Simulation summary

Crystal & Symmetry & Case & Functional & Remark & Total magnetic moment per atom [μB per atom] & measured \\
\hline
1T-manganese(IV) oxide & - & - & DFT-LDA & - & 1.00 & - \\
LiCoMn2O6 & C2/m & - & r2SCAN meta-GGA & - & 0.00 & - \\
Bi2MnFeO6 & R3 & - & GGA-PBEsol & - & 0.70 & - \\
double perovskite La2CrFeO6 & R-3 & - & WC & not the ground state & 0.76 & - \\
Sr2CoAg & Pnma & - & GGA-PBE & - & 0.00 & - \\
FeAl & Pm-3m & +2% uniaxial strain along [001] & RPBE & - & 0.37 & - \\
La2RuAlO6 & I4/m & +0.75% biaxial strain in the (001) plane & GGA-PBEsol & - & 0.10 & - \\
HfZr2CrF12 & R-3m & - & GGA-PBE & - & 0.28 & - \\
NiPt & R-3m & - & SCAN & - & 0.59 & Ni0.5Pt0.5 (alloy, Fm-3m): saturation moment per atom 0.22 μB (average moment per atom) \\
CoAgCuAl & I-4m2 & -1% biaxial strain in the (001) plane & GGA-PBEsol & - & 0.00 & - \\
WCo4Ni3 & P-4m2 & - & GGA-PBEsol & - & 0.68 & - \\
orthorhombic gadolinium scandium oxide & - & -0.8% uniaxial strain along [010] & GGA-PBEsol & - & 1.40 & - \\
La2CuVS6 & Fm-3m & - & GGA-PBEsol & - & 0.07 & - \\
CrVO3 & R3c & - & DFT-LDA & - & 0.20 & - \\
MoMn3O8 & P2/m & +1% biaxial strain in the (001) plane & GGA-PBE & - & 0.28 & - \\
CrTaN2 & R-3m & - & DFT-LDA & - & 0.44 & - \\